Computed values

Within PBEsol+DMFT, Ti4Cr3C2N5 in No. 160 is found to have a computed band gap of 0.0 eV.

Within PBEsol, LaC2 in No. 225 is found to have a computed band gap of 0.0 eV. In experiments on LaC2 (I4/mmm), the band gap is 0 eV (a metal, no gap).

Ta5Zn3 in I4/mcm was studied in PBEsol, where its computed band gap equals 0.0 eV.

Ir3Au5 in No. 123 (at the lattice parameters of Ir3Rh5) was studied in HSE06, where its computed band gap equals 0.0 eV.

Within r2SCAN+D4, P4S9 in No. 14 (-2% strain applied along the [100] axis) is found to have a computed band gap of 2.8 eV.

Mo2Re2S3Te5 in No. 156 (at 1 gigapascals) was studied in HSE06, where its computed band gap equals 0.0 eV.

Within r²SCAN, SrAuIn2Ge in No. 107 is found to have a computed band gap of 0.0 eV.

Within HSE06, Cu3Mo13 in No. 38 is found to have a computed band gap of 0.0 eV.

B20 RuSi ((111)-plane biaxial strain: +1.5%) was studied in HISS, where its computed band gap equals 1.0 eV. Experimentally, unstrained RuSi (P213) has a band gap of 0.26 eV (electrical transport).

ZrPt3Ge2Si2 in No. 6 (at the lattice parameters of ZrNi3Ge2Si2) was studied in HSE03+SOC, where its computed band gap equals 0.0 eV.

Within PBEsol+SOC, UCo2Ge2 in No. 139 ((001) biaxial strain, ε_∥ = +2.4%, ε_⊥ = 0) (remark: doubtful) is found to have a computed band gap of 0.0 eV. In experiments on unstrained UCo2Ge2 (LT, ThCr2Si2 type, I4/mmm), the band gap is 0 eV (a metal, no gap).

Within HSE06, Sr3Ag2Zn2As4 in No. 164 (at the lattice parameters of Sr3Ag2Zn2P4) is found to have a computed band gap of 0.0 eV.

Ga2Al2NP3 in No. 156 (+1.5% strain applied along the [0001] axis) was studied in B3PW91, where its computed band gap equals 1.2 eV.

HfRu5Si4 in No. 123 was studied in optB88-vdW, where its computed band gap equals 0.0 eV.

Within LDA, C2N2S in No. 61 ((100)-plane biaxial strain: +1%) is found to have a computed band gap of 3.5 eV.

Within rVV10, C22H4F8O2 in No. 2 (at 2 gigapascals) is found to have a computed band gap of 1.5 eV.

Within PBEsol, Cd2MgSe3 in No. 71 (at the lattice parameters of Ca2MgSe3) is found to have a computed band gap of 0.0 eV.

Within evGW0@r2SCAN, MnGe2O5 in No. 2 (remark: not the ground state) is found to have a computed band gap of 3.5 eV.

C5RuSe5 in No. 15 (at 2 gigapascals) was studied in M08-SO, where its computed band gap equals 3.7 eV.

Within HSE06, CrSn2 in P6222 (+1.5% biaxial strain in the (0001) plane, other dimensions held) is found to have a computed band gap of 0.0 eV.

LiNCO in No. 160 was studied in GW (G0W0 from r2SCAN), where its computed band gap equals 8.1 eV.

Within M06-SX, Mo2O2ICl7 in No. 1 (at 2 gigapascals) is found to have a computed band gap of 1.4 eV.

Within MN12-SX, MgZnMo2N4 in No. 164 is found to have a computed band gap of 1.5 eV.

TiNiGe half-Heusler (+0.8% strain applied along the [111] axis) was studied in LDA, where its computed band gap equals 0.7 eV.

W3Se4 in P63/m was studied in HSE06, where its computed band gap equals 0.0 eV.

SnSiN2 in No. 46 (at 10 gigapascals) was studied in PBEsol, where its computed band gap equals 0.2 eV.

Within SCAN+rVV10, CsAcS2 in No. 194 is found to have a computed band gap of 3.1 eV.

Within r2SCAN+SOC, CaAu2Sn7 in No. 139 is found to have a computed band gap of 0.0 eV.

Within HSEsol, AuCuO in No. 11 ((100)-plane biaxial strain: +0.5%) is found to have a computed band gap of 1.5 eV.

Within LDA, TiTaNiCu2 in No. 129 ((110)-plane biaxial strain: -2.4%) is found to have a computed band gap of 0.0 eV.

Within r2SCAN+rVV10, WTa3Te8 in No. 187 (at 4 gigapascals) is found to have a computed band gap of 0.0 eV.

Within HSE06+D3(BJ), C10H6S2 in No. 2 (at 3 gigapascals) is found to have a computed band gap of 2.8 eV.